Formula, Symmetry, Case, Functional, Remark, Signed birefringence (n_ε − n_ω), experiment
zinc-blende CdS, F-43m, pressurized to 6 GPa, GGA-PBEsol, -, 0.000, "CdS (P63mc) at ambient pressure: size of the birefringence 0.014 (single crystal, at 550 nm)"
rock-salt PbTe, -, -, GGA-PBEsol, -, 0.000, -
CdBr2, R-3m, using the CdCl2 cell parameters, PBE+D3(BJ), doubtful, -0.039, -
rosiaite-type PbSb2O6, -, -, GGA-PBEsol, doubtful, -0.043, -
4H-SiC, P63mc, -2.4% (0001) biaxial strain, GGA-PBEsol, doubtful, 0.095, "SiC (4-layer polytype, P63mc): size of the birefringence 0.0543 (doped, at 584 nm, interference fringes in a prism)"
γ-AgI, -, initial symmetry I-4m2, GGA-PBEsol, -, 0.000, "AgI (iodyrite, P63mc): size of the birefringence 0.01 (single crystal, at 589 nm)"
MgZnO2, R3m, -, GGA-PBEsol, doubtful: two programs disagree under PBEsol, -0.043, -
calcite-type ScBO3, R-3c, -, GGA-PBEsol, doubtful, -0.095, -